| Compound | Space group | System | Method | Remark | Result | experiment |
|---|---|---|---|---|---|---|
| Sr-Ca-Pd-Ga compound SrCaPdGa | Amm2, no. 38 | - | PBEsol | without LO-TO splitting | top zone-centre optical mode 199 cm-1 | - |
| PdNb2Te6 (palladium niobium telluride) | C2/m, no. 12 | - | optB88-vdW | - | calculated energy gap 0.00 eV | - |
| SiO2 (silica) | P6_322, no. 182 | Re_{Si}, 1 in 12 | SCAN+rVV10 | - | total spin magnetic moment of the cell 3 μ_B; highest spin moment of any atom 2.221 μ_B | - |
| ZnCdSn2O6 | R3 | - | HSE06 | - | Voigt–Reuss–Hill shear modulus 82.89 GPa; Young's modulus (Voigt–Reuss–Hill average) 216.9 GPa; excess enthalpy over a mechanical mixture of R3c CdSnO3 and R3c ZnSnO3 13.95 meV per atom; ν (Hill average) 0.308; longitudinal sound velocity v_l (polycrystalline) 6.451 km/s; shear sound speed (polycrystalline) 3.398 km/s | - |
| ZrSe2 (zirconium diselenide) | P-6m2, no. 187 | atomically thin sheet, 5 layers | LDA | - | E_vac − E_VBM 5.92 eV | ZrSe2 (P-3m1): ionisation energy 6.12 eV (single crystal, (001) face, photoemission) |
| Bi2AgS3F | P2_1/m, no. 11 | - | PBEsol | - | compression modulus 52 GPa | - |
| CoPt2Ni2Si4 (cobalt platinum nickel silicide) | P3m1, no. 156 | - | r²SCAN+rVV10 | - | mean atomic volume 13.7 Å³ per atom | - |
| CaCu2Ge (calcium copper germanide) | P6_3/mmc, no. 194 | - | HSE06 | doubtful: it includes the strain energy of another functional's geometry | formation energy from the elements -0.30 eV per atom | - |
| double perovskite La2MgGeO6 | - | Hf_{La}, 1 in 8 | optB88-vdW | doubtful: it includes the strain energy of another functional's geometry | substitution energy 3.72 eV | - |
| Al2Ga3B3P8 | P222, no. 16 | Ge_{Ga} (site 2 of 2), 1 in 6 | r²SCAN+D3(BJ) | doubtful | total spin magnetic moment of the cell 0.184 μ_B; highest spin moment of any atom 0.018 μ_B | - |
| Cu2CaGeS4 | I-42m, no. 121 | - | HSE06 | - | calculated largest energy gap near the Fermi level 2.522 eV; calculated highest occupied to lowest unoccupied eigenvalue gap 2.522 eV | - |
| Sr3Fe2SnO9 (strontium iron tin oxide) | P-3, no. 147 | - | r2SCAN | doubtful | spin polarization P close to the Fermi level 81.13 % | - |
| Al4In3GaN8 (aluminum indium gallium nitride) | Cm, no. 8 | - | r2SCAN | - | formation energy from the elements -0.87 eV per atom | - |
| PtHfS2Se2 | P-3m1, no. 164 | Hf_{Pt} (q = 0), 24-atom cell, from the pure elements | rev-vdW-DF2 | - | formation energy E_f -2.27 eV | - |
| V-Fe-Pt compound VFe2Pt2 | - | film with its surfaces parallel to the (001) planes, about 8 Å thick ({110} on the underlying tetragonal axes), with Ir for the outermost Pt | r2SCAN | doubtful | near-Fermi-level density of states (DOS, window half-width ≈ 0.2 eV) 0.778 states/eV per atom; spin polarization P close to the Fermi level -33.05 %; highest spin moment of any atom 3.086 μ_B | - |
| Ti-Co-Al compound Ti3Co2Al | P4/mmm, no. 123 | - | PBEsol | - | calculated energy gap 0.00 eV | - |